In experiments on C4H18B10N2 (C2/c), the volume is 8.90 Å³/atom (95 K, diffraction). C<sub>4</sub>H<sub>18</sub>B<sub>10</sub>N<sub>2</sub> in C2/c was studied in r2SCAN+rVV10, where its volume equals 8.5 Å³/atom.

Within r2SCAN+rVV10, C10H18AgN3O6 in P-1 is found to have a distance to the next valence band of 0.01 eV.

ThHgK<sub>2</sub>I<sub>6</sub> in R3 was studied in r2SCAN+rVV10, where its band centre from the valence band top (filled shells, Th 5f) equals -1.21 eV, its electrons per atom (filled shells, I 5p) equals 5.4 and its band centre from the valence band top (filled shells, I 5p) equals -1.54 eV.

In experiments on K2ZrF6 (Cmcm), the density is 3.58 g/cm³ (orthorhombic). Within DFT-r2SCAN, potassium zirconium fluoride (K<sub>2</sub>ZrF<sub>6</sub>) in Cmcm is found to have an energy above hull of 0.0 meV/atom, a cohesive energy of 5.10 eV/atom and a density of 3.64 g/cm³.